How well do first-principles methods describe USiO4 (I41/amd)?

### Lattice constant c
| source | value | notes |
|---|---|---|
| DFT-PBEsol | 6.236 Å | calculated |
| measured | 6.236 Å | coffinite |

### Volume
| source | value | notes |
|---|---|---|
| r²SCAN+U | 12.79 Å³/atom | calculated |
| SevenNet-l3i5 (machine-learned potential) | 12.93 Å³/atom | calculated |
| DFT (r2SCAN) | 12.74 Å³/atom | calculated |
| DFT-PBEsol | 12.55 Å³/atom | calculated |
| measured | 12.77 Å³/atom | diffraction |

### Formation energy
| source | value | notes |
|---|---|---|
| DFT-PBEsol | -2.98 eV/atom | calculated |
| r²SCAN+U | -3.413 eV/atom | calculated |
| SevenNet-l3i5 (machine-learned potential) | -2.982 eV/atom | calculated |
| DFT (r2SCAN) | -3.35 eV/atom | calculated |
| measured | -1970 kJ/mol, or -3.403 eV/atom | formation enthalpy, powder, 298 K, oxide melt solution calorimetry |

### Lattice constant a
| source | value | notes |
|---|---|---|
| DFT-PBEsol | 6.95 Å | calculated |
| measured | 6.994 Å | coffinite |
| measured | 6.995 Å | coffinite (zircon type), hydrothermally grown, X-ray powder diffraction |
| measured | 6.938 Å | coffinite (zircon type), natural mineral sample |
| measured | 6.979 Å | coffinite, synthetic |

### Density
| source | value | notes |
|---|---|---|
| r²SCAN+U | 7.14 g/cm³ | calculated |
| DFT (r2SCAN) | 7.17 g/cm³ | calculated |
| DFT-PBEsol | 7.278 g/cm³ | calculated |
| measured | 7.155 g/cm³ | coffinite (zircon type), 298 K, X-ray diffraction |
| measured | 7.185 g/cm³ | coffinite, zircon type, from X-ray cell |
| measured | 7.16 g/cm³ | coffinite |